Crystal & Space group & Functional & Formation energy [eV/atom] & experimental value \\
\hline
KIr$_4$B$_4$ & #86 & GGA-PBE & -0.24 & - \\
Cs2CeInCl6 & Fm-3m & r2SCAN meta-GGA & -2.18 & - \\
SmLuO$_3$ & #63 & GGA-PBE & -3.38 & - \\
Hf$_2$GeO$_6$ & #15 & GGA-PBE & -2.81 & - \\
tetragonal Ruddlesden-Popper Sr$_3$Hf$_2$O$_7$ & #139 & GGA-PBE & -3.20 & - \\
RaMg$_2$FeH$_8$ & #164 & r2SCAN meta-GGA & -0.41 & - \\
KFeO2 & I-42d & GGA-PBE & -1.52 & KFeO2 (Pbca): formation enthalpy = -691 kJ/mol, or -1.79 eV/atom (298 K, thermochemical tables) \\
CuAlP$_2$Se$_6$ & #1 & r2SCAN+rVV10 & -0.36 & - \\